{"formula": "W₅S₇Se₃", "sg": "Cm, monoclinic", "xc": "rVV10", "calculated band gap [eV]": 0.94, "measured": "WS1.4Se0.6 (alloy, P63/mmc): optical gap 1.81 eV (1 layer, micro-photoluminescence peak)"}
{"formula": "RhPt2Ni2Al5", "case": "(110) film, about 8 Å thick (on the ordered crystal's own axes), with Ag for the outermost Pt", "xc": "r2SCAN", "calculated band gap [eV]": 0.00}
{"formula": "AgCuAlGaSe4", "sg": "Pm", "xc": "B1WC", "calculated band gap [eV]": 1.12}
{"formula": "(101̄0) CaCuBi surface", "sg": "P6₃mc, hexagonal", "case": "4.0 Å thick film", "xc": "HSE06", "calculated band gap [eV]": 0.70}
{"formula": "(010) Mn₂TiS₄ surface", "sg": "C2/m, monoclinic", "case": "8.2 Å thick film", "xc": "HSE06", "calculated band gap [eV]": 0.00}
{"formula": "MgZrAuIn", "sg": "F4̄3m, cubic", "xc": "LDA", "calculated band gap [eV]": 0.00}
{"formula": "Rh₄As₄Te₃Se", "sg": "R3, rhombohedral", "xc": "HSE06", "calculated band gap [eV]": 0.90}
{"formula": "ZrTiNbN₃", "sg": "C2/c, monoclinic", "xc": "r2SCAN", "calculated band gap [eV]": 0.00}
{"formula": "geikielite (magnesium metatitanate)", "case": "(101̄1) face, 16.7 Å thick film", "xc": "r2SCAN+D3(BJ)", "calculated band gap [eV]": 3.81, "measured": "bulk MgTiO3 (R-3): band gap 3.7 eV (298 K)"}
{"formula": "Cd₃Se₂Te", "sg": "Imm2, orthorhombic", "xc": "HSE06", "calculated band gap [eV]": 1.30}
{"formula": "V2Pt", "sg": "Fmmm", "case": "(001) surface, 17.6 Å film", "xc": "HSE06", "calculated band gap [eV]": 0.00}
{"formula": "Heusler MnCu₂In", "xc": "PBEsol+DMFT", "calculated band gap [eV]": 0.00}